First-principles data

1. hexagonal CsF2I [P63/mmc]: PBEsol volume per atom 32.3 Å³ per atom
2. tetragonal GeMg2O4 [I-42d], +1.5% biaxial strain in the (001) plane: r2SCAN volume per atom 12.2 Å³ per atom; vs lab value: unstrained GeMg2O4 (Fd-3m): volume = 10.01 Å³/atom (diffraction)
3. tetragonal Pb3SeTe2 [I4/mmm]: r2SCAN volume per atom 33.1 Å³ per atom
4. monoclinic HgMg2Se4Zn [Cm]: r2SCAN volume per atom 26.1 Å³ per atom